Relaxed structures from a DFT study of Rh on Zr's site in ZrSiO4 (I41/amd)

They can include metastable forms and reference structures, such as a clean host or a free molecule. Learned potentials proposed many of the starting structures, and made any amorphous part.

A periodic cell (O64RhSi16Zr15, charge -5), relaxed in r2SCAN with forces of up to 0.20 eV/Å left:
96
Lattice="6.6226 -6.6226 5.988 6.6226 6.6226 5.988 -6.6226 -6.6226 5.988" pbc="T T T"
O -1.242 -1.608 2.721
O 1.242 -1.607 2.721
Si 0.001 -1.646 3.758
Zr 3.33 1.667 3.76
O 3.305 -2.882 4.137
O 3.367 -0.436 4.185
O 0 -2.884 4.794
O 0 -0.456 4.872
Zr 0 -4.958 5.241
Si 3.335 -1.68 5.236
O 4.531 1.702 5.626
O -2.094 -4.952 5.696
O 2.095 -4.952 5.696
O -4.533 -4.903 5.672
O 4.534 -4.903 5.672
O 2.119 1.644 5.721
Rh 6.623 -2.01 6.04
O 4.539 -1.779 6.288
O 2.102 -1.645 6.295
Si -3.326 -4.945 6.747
Si 3.327 -4.946 6.746
Si 3.361 1.644 6.745
Zr 6.623 5.012 6.71
Zr 0.001 -1.573 6.787
O 6.622 0.559 7.047
O 0.001 -3.708 7.105
O 0 -6.133 7.185
O 6.623 -6.243 7.276
O 6.623 2.999 7.266
O 6.624 -3.809 7.498
O -3.325 -6.178 7.803
O 3.326 -6.178 7.804
O -3.381 -3.749 7.833
O 3.381 -3.749 7.832
O 3.475 0.399 7.76
O 3.356 2.869 7.804
Zr -3.282 -8.277 8.239
Zr 3.282 -8.277 8.237
Si 0 -4.894 8.243
Zr 3.416 -1.66 8.225
Si 6.622 1.671 8.202
Si 6.623 -5.095 8.4
O -1.24 -8.23 8.611
O 1.241 -8.23 8.612
O -1.226 -1.633 8.664
O 1.227 -1.632 8.664
O 5.305 -1.625 8.853
O 7.942 -1.625 8.853
O 1.408 1.361 9.121
O -1.29 -4.716 9.202
O 1.29 -4.715 9.203
O 5.414 1.636 9.313
O 7.831 1.635 9.313
O 5.385 -5.1 9.446
O 7.86 -5.1 9.446
O -0.001 -10.093 9.672
Zr 3.293 -4.956 9.747
Si 6.623 -1.661 9.741
Zr 3.285 1.62 9.717
Zr 9.96 1.62 9.718
Si 0 -8.304 9.81
Si 0 -1.603 9.755
O 3.32 -9.503 10.125
O 0 -6.627 10.144
O 3.258 -7.06 10.173
O 3.298 -2.884 10.186
O 9.948 -2.884 10.187
O 3.293 -0.425 10.198
O 9.954 -0.426 10.198
O 0 -2.854 10.813
O 6.622 -2.891 10.831
O -0.001 -0.43 10.859
O 6.623 -0.437 10.857
Si 3.289 -8.303 11.226
Zr 0 -4.997 11.206
Si 3.308 -1.657 11.234
Si 9.938 -1.658 11.235
Zr 6.623 -4.976 11.355
Zr 0 -11.097 11.505
O 2.092 -4.921 11.613
O 4.504 -4.978 11.709
O 2.084 -8.403 12.276
O 4.522 -8.267 12.284
O 2.112 -1.659 12.326
O 4.531 -1.659 12.294
O 8.714 -1.659 12.294
O 11.135 -1.66 12.327
Si 3.262 -4.979 12.733
Zr 6.623 -1.63 12.758
O 6.623 -3.725 13.141
O 6.623 -6.105 13.172
O 3.146 -6.223 13.748
O 3.266 -3.754 13.791
Zr 3.207 -8.283 14.213
Si 6.623 -4.794 14.418
O 5.214 -5.262 15.107

A periodic cell (O64RhSi16Zr15, charge -4, atomic moments summing to 1.1 μB), relaxed in r2SCAN with forces of up to 0.30 eV/Å left:
96
Lattice="6.6226 -6.6226 5.988 6.6226 6.6226 5.988 -6.6226 -6.6226 5.988" pbc="T T T"
O -1.238 -1.643 2.714
O 1.238 -1.643 2.715
Si 0 -1.631 3.76
Zr 3.323 1.671 3.753
O 3.312 -2.875 4.151
O 3.315 -0.43 4.176
O 0 -2.851 4.823
O 0 -0.398 4.818
Zr 0 -4.934 5.242
Si 3.291 -1.663 5.245
O 4.522 1.703 5.65
O -4.53 -4.935 5.669
O -2.094 -4.948 5.685
O 2.095 -4.948 5.684
O 4.531 -4.934 5.667
O 2.104 1.646 5.681
Rh 6.623 -1.937 6.087
O 4.458 -1.727 6.334
O 2.043 -1.628 6.285
Si -3.32 -4.948 6.745
Si 3.32 -4.948 6.744
Si 3.329 1.653 6.74
Zr 6.624 4.986 6.743
Zr 0 -1.544 6.787
O 6.624 -3.851 7.143
O 6.622 0.543 7.111
O 0.001 -6.122 7.162
O 0.001 -3.689 7.153
O 6.623 2.969 7.238
O 6.623 -6.268 7.287
O -3.334 -6.178 7.805
O 3.334 -6.177 7.804
O -3.309 -3.748 7.829
O 3.309 -3.749 7.829
O 3.41 0.429 7.788
O 3.291 2.872 7.811
Zr -3.283 -8.271 8.24
Zr 3.283 -8.27 8.245
Si 0 -4.901 8.236
Zr 3.404 -1.65 8.22
Si 6.623 1.678 8.227
Si 6.623 -4.989 8.269
O -1.236 -8.191 8.637
O 1.237 -8.191 8.635
O -1.228 -1.615 8.681
O 1.228 -1.614 8.681
O 5.306 -1.661 8.846
O 7.94 -1.661 8.847
O 1.33 1.327 9.229
O -1.246 -4.873 9.263
O 1.247 -4.872 9.264
O 5.398 -4.94 9.342
O 7.849 -4.94 9.343
O 5.405 1.675 9.323
O 7.839 1.675 9.324
O 0 -10.093 9.654
Zr 3.303 -4.951 9.743
Si 6.623 -1.638 9.739
Zr 3.289 1.626 9.726
Zr 9.956 1.625 9.724
Si 0.001 -8.404 9.787
Si 0 -1.602 9.759
O 3.311 -9.499 10.139
O 3.309 -7.051 10.165
O 3.273 -2.884 10.189
O 9.972 -2.885 10.189
O 3.31 -0.423 10.202
O 9.937 -0.423 10.202
O 0 -6.877 10.516
O -0.001 -2.851 10.81
O 6.623 -0.405 10.837
O 6.623 -2.85 10.851
O -0.001 -0.409 10.874
Si 3.333 -8.286 11.232
Si 3.309 -1.658 11.239
Si 9.937 -1.658 11.239
Zr 0.001 -11.419 11.255
Zr 0 -5.039 11.252
Zr 6.621 -4.926 11.297
O 2.1 -4.92 11.638
O 4.519 -4.976 11.67
O 2.166 -8.35 12.321
O 4.58 -8.251 12.272
O 2.104 -1.657 12.327
O 4.533 -1.653 12.302
O 8.714 -1.653 12.303
O 11.14 -1.657 12.329
Si 3.294 -4.969 12.729
Zr 6.622 -1.612 12.758
O 6.624 -3.713 13.133
O 6.623 -6.082 13.156
O 3.212 -6.194 13.775
O 3.331 -3.751 13.799
Zr 3.22 -8.272 14.207
Si 6.623 -4.826 14.358
O 5.293 -5.296 15.217

A periodic cell (O64RhSi16Zr15, charge +3), relaxed in r2SCAN with forces of up to 0.25 eV/Å left:
96
Lattice="6.6226 -6.6226 5.988 6.6226 6.6226 5.988 -6.6226 -6.6226 5.988" pbc="T T T"
O -1.192 -1.67 2.687
O 1.241 -1.65 2.696
Si 0.021 -1.685 3.768
Zr 3.258 1.658 3.754
O 3.375 -2.874 4.181
O 3.412 -0.433 4.205
O 0.014 -2.905 4.844
O 0.006 -0.471 4.851
Zr -0.009 -4.997 5.204
Si 3.411 -1.666 5.259
O -4.55 -4.987 5.663
O 2.072 -5.02 5.659
O -2.096 -4.935 5.675
O 4.52 -4.929 5.689
O 2.069 1.643 5.675
O 4.505 1.658 5.694
O 2.18 -1.677 6.329
O 4.615 -1.656 6.42
Si -3.331 -4.964 6.741
Si 3.283 -4.991 6.747
Zr 0.014 -1.664 6.743
Si 3.275 1.638 6.762
Zr 6.649 4.999 6.788
Rh 6.636 -1.749 6.927
O 6.609 0.36 7.031
O -0.153 -6.243 7.112
O 6.637 -3.746 7.089
O 6.612 -6.155 7.156
O 0.096 -3.784 7.241
O 6.598 2.819 7.207
O -3.296 -6.182 7.825
O 3.34 -6.214 7.821
O -3.352 -3.743 7.814
O 3.266 0.42 7.833
O 3.315 2.857 7.828
O 3.189 -3.803 7.871
Zr -3.297 -8.282 8.246
Zr 3.364 -8.312 8.228
Si -0.195 -5.048 8.171
Si 6.629 -4.942 8.228
Si 6.61 1.53 8.22
Zr 3.262 -1.661 8.259
O 1.266 -8.41 8.584
O 5.46 -1.711 8.609
O 7.794 -1.656 8.601
O -1.18 -8.213 8.691
O -1.2 -1.672 8.657
O 1.217 -1.628 8.66
O 1.09 -5.519 9.302
O 7.829 -4.967 9.308
O -1.258 -4.866 9.349
O 5.413 -4.946 9.305
O 5.395 1.544 9.295
O 7.83 1.56 9.286
Si 0.105 -8.121 9.628
Si 0.008 -1.617 9.734
Zr 3.303 1.648 9.746
Zr 9.919 1.657 9.725
Zr 3.406 -5.001 9.753
Si 6.632 -1.695 9.755
O 3.331 -2.884 10.145
O 9.904 -2.868 10.141
O 9.961 -0.444 10.138
O 3.264 -9.512 10.177
O 3.276 -7.076 10.172
O 0.505 -6.553 10.222
O 3.347 -0.462 10.16
O 6.643 -2.919 10.786
O 0.064 -2.839 10.809
O 6.626 -0.477 10.786
O -0.015 -0.413 10.82
O 0.001 -8.975 11.007
Zr -0.018 -11.622 11.214
Si 3.246 -8.296 11.244
Si 3.321 -1.676 11.245
Si 9.955 -1.656 11.226
Zr 6.616 -5.014 11.256
Zr -0.091 -4.789 11.337
O 2.076 -4.897 11.606
O 4.522 -4.986 11.651
O 4.47 -8.303 12.321
O 4.541 -1.702 12.316
O 11.189 -1.691 12.288
O 2.091 -1.65 12.308
O 8.732 -1.642 12.287
O 2.021 -8.241 12.378
Si 3.28 -4.953 12.714
Zr 6.636 -1.721 12.687
O 6.586 -3.773 13.131
O 6.617 -6.21 13.19
O 3.298 -6.179 13.785
O 3.291 -3.744 13.805
Zr 3.369 -8.269 14.229
Si 6.606 -4.961 14.233
O 5.406 -4.909 15.334
O 7.809 -4.899 15.33

A periodic cell (O64RhSi16Zr15, charge +1, atomic moments summing to 1.9 μB), relaxed in r2SCAN with forces of up to 0.19 eV/Å left:
96
Lattice="6.6226 -6.6226 5.988 6.6226 6.6226 5.988 -6.6226 -6.6226 5.988" pbc="T T T"
O 1.205 -1.659 2.646
O -1.223 -1.658 2.659
Si -0.006 -1.657 3.733
Zr 3.311 1.669 3.716
O 3.334 -2.877 4.134
O 3.325 -0.436 4.134
O -0.002 -2.879 4.8
O 0 -0.436 4.799
Zr 0.001 -4.982 5.213
Si 3.327 -1.657 5.195
O -2.098 -4.958 5.634
O 2.1 -4.969 5.634
O -4.54 -4.949 5.645
O 2.098 1.658 5.634
O 4.548 -4.93 5.65
O 4.55 1.611 5.652
O 2.146 -1.66 6.299
O 4.59 -1.651 6.28
Rh 6.566 -1.648 6.367
Si -3.313 -4.96 6.714
Si 3.316 -4.959 6.712
Zr -0.014 -1.653 6.719
Si 3.316 1.645 6.711
Zr 6.62 4.969 6.748
O 0.005 -6.19 7.135
O 6.628 -6.107 7.137
O -0.001 -3.746 7.14
O 6.623 -3.634 7.096
O 6.625 0.312 7.1
O 6.626 2.79 7.134
O -3.32 -6.186 7.781
O 3.317 -6.183 7.784
O -3.305 -3.745 7.791
O 3.312 -3.74 7.786
O 3.309 0.425 7.785
O 3.32 2.868 7.784
Zr -3.333 -8.282 8.188
Zr 3.32 -8.279 8.201
Si 0.003 -4.969 8.204
Si 6.624 -4.866 8.201
Zr 3.328 -1.658 8.236
Si 6.624 1.553 8.202
O -1.238 -8.273 8.605
O 1.22 -8.282 8.6
O -1.201 -1.656 8.62
O 1.228 -1.653 8.635
O 5.425 -1.659 8.648
O 8.007 -1.656 8.857
O -1.208 -4.993 9.29
O 1.215 -4.975 9.289
O 5.403 -4.919 9.269
O 7.841 -4.9 9.274
O 5.401 1.604 9.266
O 7.842 1.588 9.272
Si -0.008 -8.28 9.616
Zr 3.318 -4.967 9.706
Si 0.007 -1.655 9.701
Si 6.666 -1.657 9.698
Zr 9.934 1.64 9.703
Zr 3.314 1.653 9.705
O 3.248 -9.498 10.132
O 3.248 -7.059 10.131
O 3.299 -2.876 10.135
O 3.304 -0.437 10.137
O 10.046 -2.893 10.169
O 10.046 -0.42 10.17
O -0.011 -9.47 10.755
O -0.001 -7.084 10.752
O -0.002 -2.864 10.794
O 6.581 -2.874 10.791
O -0.003 -0.449 10.796
O 6.58 -0.44 10.791
Zr 0.002 -11.649 11.199
Si 3.23 -8.278 11.203
Zr 6.62 -4.956 11.204
Zr 0.002 -4.904 11.194
Si 3.298 -1.657 11.208
Si 9.974 -1.657 11.213
O 2.079 -4.987 11.633
O 4.524 -4.976 11.62
O 1.963 -8.28 12.29
O 4.443 -8.28 12.277
O 2.069 -1.657 12.274
O 4.51 -1.658 12.282
O 8.729 -1.657 12.255
O 11.174 -1.658 12.315
Zr 6.616 -1.657 12.644
Si 3.309 -4.977 12.7
O 6.622 -6.188 13.128
O 6.626 -3.744 13.125
O 3.316 -6.191 13.778
O 3.301 -3.752 13.768
Zr 3.295 -8.278 14.243
Si 6.624 -4.966 14.192
O 7.837 -4.96 15.278
O 5.415 -4.943 15.28

A periodic cell (O64RhSi16Zr15, atomic moments summing to 1 μB), relaxed in r2SCAN with forces of up to 0.21 eV/Å left:
96
Lattice="6.6226 -6.6226 5.988 6.6226 6.6226 5.988 -6.6226 -6.6226 5.988" pbc="T T T"
O -1.216 -1.665 2.663
O 1.23 -1.667 2.664
Si 0.007 -1.672 3.727
Zr 3.33 1.647 3.742
O 3.359 -2.882 4.178
O 3.372 -0.449 4.172
O 0.006 -2.888 4.802
O 0.008 -0.462 4.815
Zr 0.007 -4.97 5.239
Si 3.409 -1.663 5.253
O -4.52 -4.991 5.657
O -2.084 -4.972 5.666
O 2.098 -4.971 5.664
O 4.536 -4.99 5.656
O 2.096 1.642 5.668
O 4.531 1.662 5.652
O 2.156 -1.664 6.308
O 4.617 -1.657 6.357
Si -3.309 -4.977 6.736
Si 3.323 -4.976 6.734
Zr 0.007 -1.665 6.711
Si 3.322 1.647 6.734
Zr 6.632 4.946 6.722
O 0.008 -3.74 7.126
Rh 6.629 -1.719 7.072
O 6.626 0.352 7.131
O 0.008 -6.185 7.18
O 6.631 -6.173 7.156
O 6.628 -3.745 7.161
O 6.629 2.812 7.168
O -3.3 -6.196 7.811
O 3.313 -6.194 7.81
O -3.33 -3.75 7.801
O 3.344 -3.751 7.8
O 3.321 0.426 7.806
O 3.328 2.865 7.811
Zr -3.292 -8.29 8.233
Zr 3.304 -8.289 8.237
Si 6.63 -4.969 8.244
Si 0.007 -4.942 8.227
Zr 3.276 -1.663 8.218
Si 6.629 1.577 8.223
O -1.21 -8.327 8.645
O 1.224 -8.328 8.642
O -1.205 -1.667 8.643
O 1.218 -1.668 8.644
O 5.431 -1.675 8.682
O 7.827 -1.666 8.682
O 5.411 -4.977 9.317
O 7.848 -4.975 9.318
O -1.23 -4.877 9.269
O 1.245 -4.875 9.27
O 5.411 1.599 9.306
O 7.847 1.599 9.306
Si 0.009 -8.259 9.744
Zr 3.308 -4.976 9.733
Si 0.006 -1.657 9.734
Zr 3.314 1.651 9.729
Zr 9.943 1.651 9.728
Si 6.629 -1.673 9.805
O 3.346 -2.874 10.14
O 9.914 -2.873 10.14
O 3.334 -0.452 10.142
O 9.928 -0.451 10.143
O 3.279 -9.507 10.166
O 3.263 -7.07 10.16
O 0.009 -6.909 10.574
O 0.009 -9.493 10.785
O 0.005 -2.87 10.812
O 6.63 -2.901 10.826
O 0.006 -0.431 10.797
O 6.627 -0.449 10.832
Zr 0.01 -11.551 11.22
Si 3.227 -8.287 11.24
Zr 0.007 -5.008 11.202
Zr 6.628 -4.999 11.24
Si 3.322 -1.664 11.226
Si 9.937 -1.663 11.226
O 2.103 -4.961 11.641
O 4.54 -4.982 11.657
O 2.023 -8.28 12.346
O 4.481 -8.285 12.293
O 2.1 -1.665 12.291
O 4.543 -1.662 12.296
O 8.716 -1.662 12.296
O 11.158 -1.665 12.293
Si 3.313 -4.974 12.722
Zr 6.629 -1.673 12.777
O 6.628 -3.776 13.143
O 6.63 -6.213 13.151
O 3.315 -6.195 13.794
O 3.308 -3.757 13.799
Zr 3.356 -8.285 14.205
Si 6.629 -4.986 14.221
O 5.407 -4.982 15.288
O 7.852 -4.983 15.286

A periodic cell (O64RhSi16Zr15, charge -2, atomic moments summing to 3 μB), relaxed in r2SCAN with forces of up to 0.17 eV/Å left:
96
Lattice="6.6226 -6.6226 5.988 6.6226 6.6226 5.988 -6.6226 -6.6226 5.988" pbc="T T T"
O -1.223 -1.67 2.679
O 1.236 -1.669 2.682
Si 0.005 -1.672 3.736
Zr 3.329 1.657 3.737
O 3.321 -2.881 4.163
O 3.326 -0.444 4.152
O 0.006 -2.898 4.796
O 0.006 -0.45 4.805
Zr 0.007 -4.983 5.235
Si 3.314 -1.657 5.242
O -4.514 -4.992 5.649
O 4.527 -4.991 5.65
O 4.522 1.665 5.649
O -2.081 -4.967 5.667
O 2.095 -4.97 5.666
O 2.093 1.643 5.668
O 2.056 -1.662 6.275
O 4.469 -1.637 6.351
Si -3.308 -4.973 6.731
Si 3.322 -4.973 6.73
Zr 0.005 -1.667 6.734
Si 3.318 1.65 6.731
Zr 6.63 4.941 6.719
Rh 6.629 -1.751 6.856
O 6.633 -3.901 7.12
O 0.007 -3.756 7.13
O 6.629 0.508 7.088
O 6.629 -6.284 7.193
O 0.007 -6.192 7.186
O 6.629 2.913 7.202
O -3.301 -6.197 7.797
O 3.316 -6.196 7.798
O -3.321 -3.761 7.805
O 3.332 -3.76 7.803
O 3.303 0.443 7.813
O 3.326 2.871 7.801
Zr -3.298 -8.288 8.226
Zr 3.312 -8.286 8.232
Si 0.007 -4.952 8.234
Si 6.629 -5.043 8.236
Zr 3.354 -1.659 8.21
Si 6.629 1.644 8.217
O -1.217 -8.325 8.62
O 1.231 -8.323 8.62
O -1.216 -1.67 8.65
O 1.229 -1.668 8.65
O 5.342 -1.654 8.811
O 7.919 -1.643 8.814
O 5.411 -5.003 9.316
O 7.848 -5.007 9.317
O -1.236 -4.887 9.265
O 1.251 -4.888 9.265
O 5.41 1.629 9.306
O 7.848 1.629 9.307
Si 0.007 -8.273 9.716
Zr 3.309 -4.965 9.727
Si 0.007 -1.663 9.725
Zr 3.312 1.646 9.727
Zr 9.945 1.645 9.724
Si 6.629 -1.663 9.768
O 3.31 -7.064 10.142
O 3.317 -9.505 10.151
O 3.297 -2.889 10.163
O 9.958 -2.889 10.162
O 3.284 -0.432 10.166
O 9.98 -0.432 10.166
O 0.006 -6.905 10.523
O 0.006 -9.527 10.715
O 0.007 -2.88 10.803
O 6.632 -2.898 10.834
O 0.005 -0.434 10.787
O 6.624 -0.443 10.854
Zr 0.008 -11.55 11.239
Si 3.322 -8.281 11.229
Zr 0.007 -5.022 11.229
Zr 6.627 -4.981 11.232
Si 3.311 -1.662 11.219
Si 9.948 -1.662 11.219
O 2.113 -4.961 11.638
O 4.542 -4.977 11.657
O 2.167 -8.264 12.338
O 4.578 -8.285 12.265
O 2.101 -1.666 12.302
O 4.535 -1.662 12.284
O 8.724 -1.659 12.285
O 11.156 -1.669 12.303
Si 3.317 -4.972 12.721
Zr 6.628 -1.671 12.735
O 6.629 -6.199 13.147
O 6.631 -3.768 13.146
O 3.333 -6.181 13.801
O 3.306 -3.75 13.789
Zr 3.283 -8.281 14.197
Si 6.629 -4.981 14.222
O 5.402 -4.981 15.277
O 7.857 -4.984 15.277

A periodic cell (O64RhSi16Zr15, charge -5), relaxed in r2SCAN with forces of up to 0.40 eV/Å left:
96
Lattice="6.6226 -6.6226 5.988 6.6226 6.6226 5.988 -6.6226 -6.6226 5.988" pbc="T T T"
O -1.243 -1.645 2.746
O 1.245 -1.645 2.747
Si 0 -1.666 3.781
Zr 3.324 1.67 3.768
O 3.322 -2.885 4.15
O 3.357 -0.438 4.188
O -0.001 -2.896 4.84
O 0 -0.472 4.887
Si 3.338 -1.679 5.245
Zr 0.001 -4.975 5.294
O 4.536 1.683 5.649
O -2.111 -4.96 5.7
O 2.111 -4.96 5.7
O -4.55 -4.902 5.679
O 4.551 -4.902 5.679
O 2.117 1.636 5.72
Rh 6.623 -1.932 6.017
O 2.106 -1.668 6.307
O 4.551 -1.743 6.293
Zr 6.624 5.01 6.74
Si -3.343 -4.945 6.754
Si 3.343 -4.945 6.754
Zr 0.001 -1.65 6.815
Si 3.352 1.636 6.755
O 6.623 0.55 7.045
O 0 -6.18 7.174
O 0.001 -3.798 7.162
O 6.624 -6.273 7.313
O 6.623 2.974 7.264
O 6.622 -3.804 7.422
O -3.332 -6.177 7.813
O 3.332 -6.177 7.812
O -3.407 -3.743 7.832
O 3.407 -3.744 7.832
O 3.444 0.398 7.781
O 3.344 2.861 7.813
Zr -3.28 -8.282 8.243
Zr 3.281 -8.281 8.243
Zr 3.411 -1.665 8.239
Si 6.623 1.654 8.22
Si 6.623 -5.069 8.372
Si 0 -5.047 8.357
O -1.254 -8.224 8.594
O 1.255 -8.223 8.595
O -1.228 -1.655 8.68
O 1.228 -1.655 8.68
O 5.302 -1.629 8.861
O 7.943 -1.63 8.86
O -1.326 -4.649 9.224
O 1.326 -4.649 9.225
O 1.377 1.37 9.178
O 5.409 1.626 9.322
O 7.837 1.626 9.322
O 5.394 -5.066 9.434
O 7.851 -5.065 9.434
O 0.001 -10.025 9.66
Si 6.623 -1.666 9.746
Zr 3.284 1.618 9.731
Zr 9.961 1.619 9.732
Si 0 -8.248 9.778
Zr 3.299 -4.952 9.756
Si 0 -1.629 9.767
O -0.001 -6.498 9.874
O 3.303 -9.508 10.138
O 3.268 -7.061 10.177
O 3.301 -2.887 10.197
O 9.945 -2.886 10.197
O 3.282 -0.429 10.206
O 9.964 -0.429 10.206
O 0 -2.88 10.836
O 6.623 -2.896 10.834
O -0.001 -0.465 10.88
O 6.624 -0.448 10.862
Si 3.286 -8.302 11.233
Zr 0 -4.968 11.228
Si 3.302 -1.66 11.243
Si 9.944 -1.66 11.243
Zr 6.622 -4.995 11.35
Zr 0.001 -11.063 11.42
O 2.087 -4.942 11.636
O 4.506 -4.985 11.709
O 2.072 -8.367 12.28
O 4.518 -8.29 12.296
O 2.108 -1.671 12.338
O 4.528 -1.662 12.294
O 8.718 -1.663 12.295
O 11.139 -1.671 12.338
Si 3.271 -4.986 12.743
Zr 6.623 -1.659 12.755
O 6.624 -3.75 13.139
O 6.622 -6.13 13.188
O 3.179 -6.224 13.769
O 3.279 -3.762 13.802
Zr 3.211 -8.287 14.227
Si 6.623 -4.834 14.394
O 5.246 -5.252 15.166

A periodic cell (O64RhSi16Zr15, charge -2, atomic moments summing to 3 μB), relaxed in r2SCAN with forces of up to 0.15 eV/Å left:
96
Lattice="6.6226 -6.6226 5.988 6.6226 6.6226 5.988 -6.6226 -6.6226 5.988" pbc="T T T"
O -1.229 -1.649 2.676
O 1.229 -1.649 2.678
Si 0 -1.646 3.733
Zr 3.314 1.66 3.735
O 3.319 -2.872 4.149
O 3.313 -0.435 4.159
O 0 -2.868 4.803
O 0 -0.42 4.792
Zr 0 -4.96 5.238
Si 3.307 -1.658 5.239
O -4.515 -4.98 5.645
O 4.516 -4.979 5.644
O 4.521 1.675 5.646
O -2.086 -4.961 5.666
O 2.087 -4.961 5.666
O 2.088 1.652 5.663
O 2.05 -1.655 6.273
O 4.463 -1.677 6.347
Si -3.312 -4.967 6.729
Si 3.313 -4.966 6.728
Zr -0.001 -1.644 6.731
Si 3.314 1.656 6.727
Zr 6.624 4.99 6.717
Rh 6.623 -1.566 6.851
O 6.624 -3.821 7.086
O 6.623 0.585 7.116
O 0.001 -6.172 7.153
O 6.623 -6.232 7.2
O 0.001 -3.739 7.156
O 6.623 2.967 7.189
O -3.321 -6.189 7.797
O 3.321 -6.189 7.796
O -3.295 -3.76 7.81
O 3.295 -3.76 7.81
O 3.326 0.443 7.801
O 3.309 2.879 7.795
Zr -3.306 -8.277 8.223
Zr 3.307 -8.276 8.228
Si 0 -4.959 8.229
Si 6.623 -4.96 8.213
Zr 3.348 -1.659 8.205
Si 6.623 1.726 8.232
O -1.225 -8.237 8.616
O 1.226 -8.237 8.615
O -1.223 -1.648 8.647
O 1.223 -1.647 8.647
O 5.335 -1.666 8.809
O 7.911 -1.666 8.809
O -1.227 -4.957 9.285
O 1.228 -4.957 9.285
O 5.405 -4.947 9.303
O 7.842 -4.947 9.303
O 5.403 1.687 9.312
O 7.841 1.687 9.312
Si 0.001 -8.288 9.711
Zr 3.312 -4.962 9.725
Si 0 -1.654 9.721
Zr 3.301 1.65 9.723
Zr 9.944 1.65 9.721
Si 6.623 -1.655 9.765
O 3.304 -9.496 10.137
O 3.311 -7.057 10.148
O 3.275 -2.885 10.161
O 9.97 -2.885 10.161
O 3.293 -0.427 10.159
O 9.953 -0.427 10.159
O 0.001 -9.656 10.519
O 0.001 -7.035 10.712
O 0 -2.884 10.782
O 6.623 -2.874 10.85
O 0 -0.437 10.799
O 6.623 -0.42 10.832
Zr 0.001 -11.54 11.233
Si 3.316 -8.281 11.226
Zr 0 -5.011 11.236
Zr 6.621 -4.959 11.221
Si 3.304 -1.655 11.215
Si 9.942 -1.655 11.215
O 2.102 -4.948 11.634
O 4.535 -4.97 11.652
O 2.16 -8.301 12.334
O 4.573 -8.279 12.261
O 2.095 -1.65 12.297
O 4.529 -1.656 12.281
O 8.718 -1.657 12.282
O 11.15 -1.65 12.299
Si 3.308 -4.966 12.715
Zr 6.622 -1.648 12.732
O 6.623 -6.182 13.116
O 6.624 -3.746 13.171
O 3.296 -6.179 13.789
O 3.314 -3.744 13.783
Zr 3.275 -8.28 14.193
Si 6.623 -4.987 14.219
O 5.381 -5.05 15.253
O 7.865 -5.05 15.253
